NaMgSb in P4/nmm; DFT-PBEsol; volume: 27.0 Å³/atom; vs expt.: volume = 27.57 Å³/atom (diffraction)